{"compound": "CdSn5Se6 (cadmium tin selenide)", "space_group": "C2/m, no. 12", "system": "neutral Sn antisite on the Se site (site 2 of 2), 36-atom cell, from the pure elements", "method": "DFT-LDA", "remark": "doubtful: it includes the strain energy of another functional's geometry", "energy of formation [eV]": 1.4}
{"compound": "AgAl3As2Se2", "space_group": "P-4m2, no. 115", "method": "HSE12", "calculated largest gap near E_F [eV]": 2.398, "calculated HOMO-LUMO energy gap ΔE_HL [eV]": 2.398}
{"compound": "ordered Cd0.75Hg0.25S0.5Se0.5", "space_group": "R3m, no. 160", "method": "HSE06 hybrid DFT", "calculated E_g [eV]": 1.1}
{"compound": "Co3Pt5 intermetallic", "space_group": "P4/mmm, no. 123", "system": "Pd-for-Pt substitution (site 3 of 3), 20% Pd", "method": "HSE06 hybrid DFT", "DOS within ~0.4 eV of E_F [states/eV per atom]": 0.357, "spin polarization ratio near the Fermi energy [%]": -23.97, "total spin moment m_s of the cell [μB]": 8.2, "largest local magnetic moment (spin contribution) [μB]": 2.483}
{"compound": "Y2IrSi (yttrium iridium silicide)", "space_group": "Amm2, no. 38", "method": "DFT (PBEsol)", "shear sound speed (polycrystalline) [km/s]": 2.069, "Debye temperature derived from elastic moduli [K]": 250.0}
{"compound": "Li2TeCl6", "space_group": "P-31m", "method": "vdW-DF3-opt1", "calculated minimum vertical band gap [eV]": 2.770}
{"compound": "Fe5Ga intermetallic", "space_group": "C2/m, no. 12", "system": "Zn-for-Ga substitution, 1 in 4", "method": "r²SCAN+rVV10", "DOS within ~0.4 eV of E_F [states/eV per atom]": 0.538, "spin polarization ratio near the Fermi energy [%]": -38.14, "total spin moment m_s of the cell [μB]": 52.34, "largest local magnetic moment (spin contribution) [μB]": 2.832}
{"compound": "TiMn2S6 (titanium manganese sulfide)", "space_group": "P-3m1, no. 164", "system": "neutral Ti antisite on the Mn site, 36-atom cell", "method": "N12", "remark": "doubtful: the moment doesn't fit the electron count, so bands are partly filled on this k-mesh", "total spin moment m_s of the cell [μB]": 20.58, "largest local magnetic moment (spin contribution) [μB]": 2.767}
{"compound": "LaNb2O6 (lanthanum niobium oxide)", "space_group": "C2/m, no. 12", "system": "(110) surface plane, 3.7 Å film", "method": "DFT (PBEsol)", "work function Φ [eV]": 3.5}
{"compound": "Y4Ni3Bi8 intermetallic", "space_group": "P-4m2, no. 115", "system": "neutral interstitial Ni, 30-atom cell", "method": "MS-PBEl", "DOS within ~0.4 eV of E_F [states/eV per atom]": 0.542}
{"compound": "BaMg4In8 intermetallic", "space_group": "C2/m, no. 12", "system": "neutral H interstitial, 26-atom cell", "method": "optB88-vdW", "DOS within ~0.4 eV of E_F [states/eV per atom]": 0.387}
{"compound": "Hf2S3 (hafnium sulfide)", "space_group": "R-3, no. 148", "system": "(11-20) surface plane, 12.1 Å film", "method": "HISS", "calculated E_g [eV]": 0.0}
{"compound": "Ba2S3SiTe", "space_group": "Cc, no. 9", "method": "PET-OMat-S (machine-learned potential)", "V/N [Å3/atom]": 31}
{"compound": "ZrCuGe (zirconium copper germanide)", "space_group": "Pnma, no. 62", "system": "Hf-for-Zr substitution, 1 in 8", "method": "HSE06 hybrid DFT", "DOS within ~0.4 eV of E_F [states/eV per atom]": 0.323}
{"compound": "Ti3Mo2Al2C3 (titanium molybdenum aluminum carbide)", "space_group": "R3m, no. 160", "system": "neutral Ti monovacancy (site 2 of 3), 40-atom cell", "method": "r2SCAN meta-GGA", "avg. 1NN radial relaxation around the defect (+ outward, − inward) [Å]": 0.052, "maximum host-atom displacement Δr_max [Å]": 0.064}
{"compound": "LaCo", "space_group": "R-3m", "method": "HSE12", "DOS within ~0.4 eV of E_F [states/eV per atom]": 0.665}
{"compound": "NaPrS2 (sodium praseodymium sulfide)", "space_group": "Fddd, no. 70", "method": "PET-OMat-S (machine-learned potential)", "V/N [Å3/atom]": 25}
{"compound": "Ca3Ni4In4 intermetallic", "space_group": "I-43m, no. 217", "method": "HSE06 hybrid DFT", "remark": "doubtful: it includes the strain energy of another functional's geometry", "formation energy per atom [eV/atom]": -0.3}
{"compound": "Br3Cu2HgI", "space_group": "P1, no. 1", "system": "neutral Br antisite on the I site, 35-atom cell, from the pure elements", "method": "rev-vdW-DF2", "remark": "doubtful: it includes the strain energy of another functional's geometry", "energy of formation [eV]": -0.1}
{"compound": "triclinic bismuth niobate", "system": "Sr-for-Bi substitution (6-fold site), 12.5% Sr", "observed": "BiNbO4 (P-1): optical gap 3.36 eV (at an unstated temperature, by diffuse reflectance, on a polycrystal)", "method": "HSE06 hybrid DFT", "calculated largest gap near E_F [eV]": 3.688, "calculated HOMO-LUMO energy gap ΔE_HL [eV]": 0.000}
{"compound": "Ag6InGa8 intermetallic", "space_group": "R-3, no. 148", "method": "r2SCAN meta-GGA", "cell length a [Å]": 7.701, "c-axis length [Å]": 16.05}
{"compound": "Au12Ge (gold germanide)", "space_group": "Im-3, no. 204", "method": "SOGGA", "DOS within ~0.4 eV of E_F [states/eV per atom]": 0.343}
{"compound": "TaAl2 intermetallic", "space_group": "Pnma, no. 62", "system": "Ti-for-Ta substitution, 1 in 8", "method": "HSE12s", "DOS within ~0.4 eV of E_F [states/eV per atom]": 0.315}
{"compound": "Ag9Cu intermetallic", "space_group": "P4/m, no. 83", "system": "(101) surface plane, 13.5 Å film", "method": "HSE06 hybrid DFT", "calculated E_g [eV]": 0.0}